With AM05, we obtain for ScMnPb (space group Pnma) a density of states N(E) averaged over approximately E_F ± 0.4 eV of 0.945 states/eV per atom and a max. atomic spin moment m_s of 3.171 Bohr magnetons.
Calculations on MgSnS3 (space group R-3) with LDA yield a conduction-band effective mass of 0.14 m0.
Calculations on CsVCl6 (space group F-43m) with LDA+SOC yield a conduction-band effective mass of 1.44 m0.
Calculations on MgTiIrGa (space group F-43m) with LDA (remark: doubtful: it includes the strain energy of another functional's geometry) yield a formation energy per atom of -0.58 eV/atom.
With LDA, we obtain for Ru2CuAl4 (space group R-3m) (remark: doubtful: it includes the strain energy of another functional's geometry) a formation energy per atom of -0.45 eV/atom.
With PET-MAD-S 1.6 (machine-learned potential), we obtain for KBaP (space group F-43m) (-2.4% biaxial strain in the (110) plane) a volume per atom of 35.8 Å^3/atom.
Calculations on PbSn4O9 (space group C2) with r2SCAN yield an average Sn-site bond length (first coordination sphere) of 2.008 Å.
Calculations on HfAl2F8 (space group C2/m) (-2% biaxial strain in the (010) plane) with GLLB-SC (remark: doubtful) yield a conduction-band effective mass of 6.43 m0.
Calculations on bromoform (CHBr3) (space group P6_3) with MACE-MPA-0+D3(BJ) (machine-learned potential) (remark: without LO-TO splitting) yield a top zone-centre optical mode of 3097 cm^-1.
With HSE06+D3(BJ), we obtain for C26H26S2 (space group P-1) (remark: doubtful: the cell isn't fully relaxed) a volume per atom of 9.2 Å^3/atom. In the lab, it shows a volume of 9.44 Å³/atom (120 K, diffraction).
Calculations on K2NiF4-type Ba2ZrO4 (+4.5% shear strain between [001] and [100]) with r2SCAN (remark: doubtful) yield a hole effective mass (harmonic mean over directions) of 1.636 m0.
With PBEsol, we obtain for hexagonal YSi2 a volume per atom of 18.6 Å^3/atom. In experiments on it, the volume is 17.53 Å³/atom (diffraction).
Calculations on CuScSe2 (space group P3m1) with r2SCAN yield a volume per atom of 21.0 Å^3/atom.
With PBEsol, we obtain for Ta6CrOsRu4 (space group Immm) (at 1.5 GPa) a density of states N(E) averaged over approximately E_F ± 0.4 eV of 0.871 states/eV per atom.
Calculations on In2Al4As3P3 (space group P3m1) (-0.75% biaxial strain in the (0001) plane) with HSE06 yield a lattice constant a of 4.007 Å, a c-axis lattice parameter of 19.89 Å, a ρ_calc of 3.933 g/cm³, a mean NN distance of 2.418 Å, a smallest first-neighbour distance of arsenic of 2.438 Å and a longest center-to-vertex distance in the As coordination polyhedron of 2.631 Å.
With TPSS, we obtain for W4NbMo5 (space group P4/mmm) (on the lattice of Ta4NbMo5) (remark: doubtful) a density of states N(E) averaged over approximately E_F ± 0.2 eV of 0.603 states/eV per atom.
Calculations on Li3NpS4 (space group Pmmm) with PBEsol+SOC yield a density of states N(E) averaged over approximately E_F ± 0.4 eV of 0.748 states/eV per atom, a max. atomic spin moment m_s of 2.184 Bohr magnetons, a largest single-atom μ_orb (magnitude) of 2.839 Bohr magnetons and a relative energy vs. Fmmm ordering of 97.91 meV/atom.
Calculations on 15R-ZnS with vdW-DF-C09 yield a hole effective mass (harmonic mean over directions) of 0.394 m0. As measured, ZnS (wurtzite, P63mc) has a hole mass of 0.6 m_e.
With SevenNet-0+D3(BJ) (machine-learned potential), we obtain for Na2ReF6 (space group P-3m1) (remark: doubtful: the cell is unstable against strain in DFT) an incompressibility of 47 GPa.
Calculations on MnFe3In4 (space group P4/mmm) with SOGGA11 yield a calculated E_g of 0.00 eV.
Calculations on CsAgAu2Se2 (space group C2/m) (-1.6% biaxial strain in the (001) plane) with HSE06 yield a lattice constant a of 10.15 Å, a lattice constant b of 6.461 Å, a c-axis lattice parameter of 6.369 Å, a ρ_calc of 6.327 g/cm³, a mean NN distance of 2.680 Å and a smallest first-neighbour distance of silver of 2.536 Å.
With PBEsol, we obtain for ScPd3B (space group Pm-3m) a ρ_calc of 8.567 g/cm³, a mean NN distance of 2.260 Å, a lattice constant a of 4.173 Å and an average nearest-neighbor distance at the 12-coordinate Sc site of 2.951 Å.
With r2SCAN, we obtain for CsBrF6 (space group R-3m) (+1.5% uniaxial strain along [0001]) (remark: doubtful) a hole effective mass (harmonic mean over directions) of 5.653 m0.
Calculations on TiCu2Al (space group P4/mmm) with PBEsol yield a volume per atom of 13.4 Å^3/atom. In experiments on TiCu2Al (Fm-3m), the volume is 13.66 Å³/atom (diffraction).
With GFN1-xTB (tight binding), we obtain for Pd8Ag (space group I4/mmm) a lowest q = 0 optical phonon frequency ν_opt (minus sign if imaginary) of -35.16 cm^-1.
With HSE06, we obtain for CoS (space group P42/mmc) a calculated E_g of 0.00 eV.
With SevenNet-0 (machine-learned potential), we obtain for Cs2N3I (space group P4/mbm) a formation energy per atom of -0.71 eV/atom.
Calculations on RbNiF6 (space group R-3m) with PBEsol yield a calculated E_g of 0.00 eV.
With MACE-MPA-0 (machine-learned potential), we obtain for FeGa4Al (space group I4/mcm) (+1% uniaxial strain along [110]) a strain energy E_s of 0.538 meV/atom and a uniaxial normal stress (compression negative) of 1.113 GPa.
Calculations on Ni2PtAl3 (space group P3m1) with HSE03 yield a density of states N(E) averaged over approximately E_F ± 0.2 eV of 0.368 states/eV per atom.
Calculations on Cs3Rb3Bi2 (space group P3m1) (+1.6% biaxial strain in the (0001) plane, other dimensions held) with PET-OMAD-S (machine-learned potential) yield a strain energy E_s of 1.971 meV/atom and a mean biaxial stress (tension positive) of 0.355 GPa.
With r2SCAN, we obtain for Li2O (space group Pnma) (+0.75% uniaxial strain along [001]) a calculated E_g of 6.75 eV. Experiment gives unstrained Li2O (Fm-3m) a band gap of 8.0 eV.